Calculated properties

According to RPA@r²SCAN, Ca2PbO4 [I4/mmm] has a heat of formation of -2.1 eV per atom.

According to optB86b-vdW, C6 Ta3 Ti2 W1 [P-3m1, trigonal] (remark: doubtful: it includes the strain energy of another functional's geometry) has a heat of formation of -0.7 eV per atom.

At the MACE-MPA-0 (machine-learned potential) level, P1 Te1 Y1 Zn1 [R-3m, rhombohedral] (remark: doubtful: it includes the strain energy of another functional's geometry) shows a heat of formation of -0.9 eV per atom.

At the RPA@r²SCAN level, AgGaSe2 [P-4m2] shows a heat of formation of -0.5 eV per atom. Measurements on AgGaSe2 (I-42d) find a formation enthalpy of -239.4 kJ/mol (298 K, EMF).

According to r2SCAN meta-GGA, ordered Ta0.375Nb0.625N [P-6m2, hexagonal] (P-6m2 order with 6% unlike pairs) has a heat of formation of -1.4 eV per atom.

According to SG4, Cs1 F6 Li1 Zr1 [P312, trigonal] (remark: doubtful: it includes the strain energy of another functional's geometry) has a heat of formation of -3.3 eV per atom.

According to r2SCAN meta-GGA, Be1 Se1 Te2 Zn2 [Cm, monoclinic] has a heat of formation of -0.6 eV per atom.

At the r2SCAN meta-GGA level, Co2 Ir1 Nb1 [Amm2, orthorhombic] shows a heat of formation of -0.2 eV per atom.

At the PET-OMat-S (machine-learned potential) level, MoRu3Ge4 [R3] shows a heat of formation of -0.2 eV per atom.

According to RPA@r²SCAN, tetragonal BaTiO3 (remark: doubtful: it includes the strain energy of another functional's geometry) has a heat of formation of -3.4 eV per atom. Measurements on BaTiO3 (P4mm) find a formation enthalpy of -3.4405 eV/atom (298 K).

According to MACE-MPA-0 (machine-learned potential), CsRb3Gd4O8 [R-3m] has a heat of formation of -2.7 eV per atom.

According to DFT-LDA, W4Ag [I4/m] (remark: doubtful: it includes the strain energy of another functional's geometry) has a heat of formation of 0.5 eV per atom.

According to r2SCAN meta-GGA, As1 K1 Se3 [Immm, orthorhombic] has a heat of formation of -0.5 eV per atom.

At the SevenNet-0 (machine-learned potential) level, O4 Pb1 Sr2 [Cmce, orthorhombic] shows a heat of formation of -2.1 eV per atom. In the lab, O4 Pb1 Sr2 (Pbam) shows a formation enthalpy of -1565 kJ/mol, or -2.317 eV/atom (powder, 298.15 K, isoperibol solution calorimetry in 6M HCl).

At the mBEEF level, C6H22Cl4N2Sn [P-1] (remark: doubtful: it includes the strain energy of another functional's geometry) shows a heat of formation of -0.4 eV per atom.

According to GGA-PBEsol, In1 Y2 Zn2 [P4/mbm, tetragonal] has a heat of formation of -0.5 eV per atom.

According to r2SCAN meta-GGA, Mg2CdSe3 [C2/m] has a heat of formation of -1.2 eV per atom.

According to r2SCAN meta-GGA, Cu2 Hg1 O4 Si1 [Pmn21, orthorhombic] has a heat of formation of -1.3 eV per atom.

At the r²SCAN-L level, Se7 Ta1 Y3 [Cmcm, orthorhombic] (remark: doubtful: it includes the strain energy of another functional's geometry) shows a heat of formation of -1.5 eV per atom.

At the GGA-PBEsol level, C8 Hf2 Ta3 W3 [P2/m, monoclinic] shows a heat of formation of -0.5 eV per atom.

According to PET-OMat-S (machine-learned potential), Al1 As1 In1 P1 [P3m1, trigonal] has a heat of formation of -0.3 eV per atom.

At the r2SCAN meta-GGA level, La3CoGa5 [P-62m] shows a heat of formation of -0.6 eV per atom.

According to SevenNet-0 (machine-learned potential), Ag3 Ba2 Sn3 Sr1 Y3 [Imm2, orthorhombic] has a heat of formation of -0.4 eV per atom.

At the r2SCAN meta-GGA level, In3 Sn5 [Pmmm, orthorhombic] shows a heat of formation of 0.1 eV per atom.